Calculated properties

DFT-PBE predicts that Sc₂ZrCu₂Si₃ [Cmcm] has a mass density of 5.00 g/cm³, a decomposition energy (negative if stable) of 50 meV per atom, a cohesive energy per atom of 5.09 eV/atom and a density of states at the Fermi energy of 0.79 per eV per atom.
hybrid DFT (HSE06) gives RbAu [Pnma] a calculated energy gap of 0.82 eV.
r2SCAN+U predicts that BeMnF₃ [Pm-3m] has a calculated E_g^dir of 0.90 eV.
DFT (r2SCAN) gives inverse perovskite LiSrF₃ a compression modulus of 87 GPa.
r2SCAN+rVV10 predicts that ordered Sn₀.₅Si₀.₅S₂ [I-4] has a mass density of 3.11 g/cm³ and a cohesive energy per atom of 4.03 eV/atom.
DFT (r2SCAN) predicts that Co₂Ni₃Al₆ [P4/mmm] has an E_form of -0.59 eV/atom.
DFT (r2SCAN) predicts that NaMgF₃ [Cmcm] has a mass density of 3.18 g/cm³, a decomposition energy (negative if stable) of 28 meV per atom and a cohesive energy per atom of 4.57 eV/atom. Experiment gives NaMgF3 (neighborite, Pnma) a density of 3.03 g/cm³ (measured specific gravity).
PBE, unrelaxed gives RbMn2TaS4 [Cm] an average altermagnetic spin splitting (PBE) of 0.232 eV, a maximal altermagnetic spin-splitting energy at the GGA-PBE level of 0.65 eV and a largest on-site moment m_max in GGA-PBE of 3.21 μ_B.
DFT (r2SCAN) gives NaZnF₃ [R3] an E_form of -2.75 eV/atom. Experimentally, NaZnF3 (Pnma) has a formation enthalpy of -1341 kJ/mol, or -2.779 eV/atom (powder, 298 K, quantitative DTA of the reaction NaF + ZnF2).
hybrid DFT (HSE06) predicts that K₂TlBiCl₆ [P2₁] has a calculated E_g^dir of 4.88 eV.
HSE06+D3 predicts that beta-Cu2HgI4 [I-42m] has a volume per atom of 31.0 A^3/atom. Measurements on it find a volume of 32.45 Å³/atom (diffraction).
hybrid DFT (HSE06) predicts that La₂HgO₄ [C2/m] has a calculated energy gap of 3.80 eV.
DD-r2SCANH with spin-orbit coupling predicts that Al₃SbSe₄ [P2₁/m] has a calculated energy gap of 2.08 eV.
DFT (r2SCAN) gives MnFe2As3 [P63/mcm] a highest magnetic moment on any atom of 3.19 μ_B, a spontaneous magnetization of 0.00 T, an absolute spin polarisation at the Fermi level of 0.0 % and a magnetic energy difference ΔE = E_other − E_FM (lowest-energy other order) of -66 meV per magnetic atom.
r2SCAN+U gives anatase TiO₂ [I4₁/amd] a volume per atom of 11.5 A^3/atom. Experiment gives TiO2 (I41/amd) a volume of 12.01 Å³/atom (diffraction).
DFT-PBE predicts that RbDyZnTe₃ [Cmcm] (remark: 4f moments left out) has a magnetic moment of 0.00 μB/atom.